First-principles data

Hf2S (P-3m1) / DFT-PBEsol / basal-plane ρλ 31.90 10⁻¹⁶ Ω m² / ρλ product along [001] 17.36 10⁻¹⁶ Ω m²
tetragonal CsCaP (P4/nmm), +1% biaxial strain in the (001) plane / DFT-r2SCAN / volume 35.3 Å³/atom
rhombohedral V3InO6 (R3) / DFT-PBEsol (remark: without LO-TO splitting) / highest-frequency Γ mode without LO–TO splitting 546 cm^-1
Ga3Al2AsSb4 (Imm2) / DFT-HSE06 / wavenumber of the lowest-lying optical phonon at the Brillouin zone centre (negative if imaginary) 49.38 cm^-1
InGaPSb (P3m1), -2% biaxial strain in the (0001) plane / DFT-PBEsol (remark: without LO-TO splitting) / highest-frequency Γ mode without LO–TO splitting 308 cm^-1
LaAgNiZn (R3m) / PET-OMat-S (machine-learned potential) / formation energy from the elements -0.28 eV atom⁻¹
cubic HfPdAgAl (F-43m), at 5 GPa / DFT-r2SCAN (remark: without LO-TO splitting) / highest-frequency Γ mode without LO–TO splitting 242 cm^-1
orthorhombic Au3Ag (Pmm2), at 4.5 GPa / DFT-r2SCAN (remark: without LO-TO splitting) / highest-frequency Γ mode without LO–TO splitting 162 cm^-1
In3Al2N2As3 (R3m) / OFR2 / N(E) within ~0.2 eV of E_F 0.139 states/eV per atom
trigonal Ti3S2Te4 (P3m1), at 4 GPa / HISS / N(E) within ~0.2 eV of E_F 0.225 states/eV per atom
tetragonal NaZn2GaO4 (I-42m), +1% biaxial strain in the (110) plane / DFT (LDA) / volume 11.9 Å³/atom
hexagonal Ti2CuPtGa2 (P-6m2) / DFT-r2SCAN / volume 14.8 Å³/atom
Mo4S5Se3 (Cm) / r2SCAN+D3(BJ)-ATM / formation energy from the elements -0.95 eV atom⁻¹
ZnTe, +2.25% shear strain between [110] and [001] / WC / E(ε) − E(0) 1.429 meV/atom / shear stress 0.724 GPa
tetragonal InAl2P2Sb (I-4m2) / DFT-r2SCAN / formation energy from the elements -0.41 eV atom⁻¹
cubic IrPtCuGa (F-43m) / PET-OMAD-S (machine-learned potential) / formation energy from the elements -0.31 eV atom⁻¹
rhombohedral SbAsP6 (R3) / r2SCAN+D4 / conduction-band effective mass 0.74 mₑ
hexagonal SnZnSe2 (P63mc) / SCAN+rVV10 / calculated minimum direct band gap 1.262 eV
tetragonal Mg6LaSc (P4/mmm) / r2SCAN-L / calculated VBM–CBM gap 0.00 eV
tetragonal ordered Cd0.25Hg0.5Zn0.25Te (P-4m2), +2% biaxial strain in the (110) plane / GAM (remark: doubtful: differences from other cells or methods may come from unequal k-meshes, smearings or other settings; without LO-TO splitting) / highest-frequency Γ mode without LO–TO splitting 146 cm^-1
KNa2BiO4 (I-42m) / DFT-r2SCAN / volume 16.8 Å³/atom
MgIn2SnN4 (I-42m) / TM / calculated minimum direct band gap 0.317 eV
monoclinic In2SSeTe (Cm) / DFT-r2SCAN / reciprocal of the direction-averaged inverse hole effective mass 0.775 mₑ
Ir, -0.75% uniaxial strain along [111] / PET-OMAD-S (machine-learned potential) / volume 14.0 Å³/atom [measured: unstrained Ir (Fm-3m): volume 14.15 Å³/atom (diffraction)]
orthorhombic Au4AgSn3 (Pmm2) / DFT-PBEsol / volume 21.7 Å³/atom
tetragonal ordered Cs0.5Na0.5ZnP (P4mm) / PET-OMat-S (machine-learned potential) / formation energy from the elements -0.39 eV atom⁻¹
orthorhombic ordered Zn0.4Cd0.6S0.2Se0.8 (Imm2), +0.75% biaxial strain in the (001) plane / DFT-HSE06 / volume 26.0 Å³/atom
tetragonal PdCuGa4 (P4/mmm) / DFT-r2SCAN (remark: doubtful: two programs disagree under PBEsol) / N(E) within ~0.2 eV of E_F 0.303 states/eV per atom / direction-averaged Drude plasma frequency 7.832 eV / basal-plane Drude plasma energy ħω_p 8.061 eV / Drude plasma frequency for light polarized along c 7.353 eV / ρ_0λ averaged over transport directions 9.254 10⁻¹⁶ Ω m² / basal-plane ρλ 8.733 10⁻¹⁶ Ω m²
tetragonal Rb2SeCl4IBr (I4mm) / DFT-PBEsol (remark: without LO-TO splitting) / highest-frequency Γ mode without LO–TO splitting 264 cm^-1
tetragonal BeHg2MgTe4 (I-4) / TASK / conduction-band effective mass 0.17 mₑ
orthorhombic Ta2MoVS8 (Pmm2) / r2SCAN+D3(BJ) / net magnetization 0.16 μ_B/atom
half-Heusler TiIrSb / DSH / calculated minimum direct band gap 2.464 eV [measured: smallest direct gap 2.4 eV (powder, diffuse reflectance)]